Computed values

formula & symmetry & case & lab value & functional & volume [Å³ per atom] \\
\hline
MgHgZn$_{2}$Te$_{4}$ & R3m & - & - & PBEsol & 30.9 \\
cesium bisulfide & P2$_{1}$/m & - & - & HSE12 & 31.7 \\
η-AuSn$_{4}$ & Ccce & - & AuSn4 (Aea2): volume = 24.84 Å³/atom (diffraction) & r2SCAN & 25.5 \\
Pb$_{3}$MgS$_{3}$Se & R3m & - & - & PET-MAD-S 1.6 (machine-learned potential) & 25.0 \\
KGaPo$_{2}$ & I4/mcm & - & - & PBEsol & 33.2 \\
ruthenium monoboride & P$\bar{6}$m2 & biaxial ε$_{∥}$ = +2.4%, (11$\bar{2}$0) plane & - & LAK & 10.7 \\
LiScSeTe & R3m & - & - & PBEsol & 22.3 \\
Co$_{2}$GaGe$_{2}$ & P$\bar{3}$m1 & - & - & HSEsol & 12.9 \\